DFT results

Task: estimate the hybrid DFT (HSE06) result for Pm15SbSe8O48 (P1) (remark: 4f levels left out).
Answer: calculated band gap 4.0 eV

Task: estimate the r2SCAN+U result for Rb16Fe15PdF48 (Fmmm).
Answer: calculated band gap 0.8 eV

Q: What does DD-r2SCANH with spin-orbit coupling give for magnesium ditantalate (P42/mnm)?
A: The calculated band gap is 5.2 eV.
When it is measured, the band gap is 4.28 eV (absorption edge in optical transmission).

Q: What does hybrid DFT (HSE06) give for BiSbTeSe2 (R3m)?
A: The calculated band gap is 0.7 eV.
Experiment gives BiSbTeSe2 (alloy, R-3m) a band gap of 0.16 eV (300 K, onset of infrared transmittance).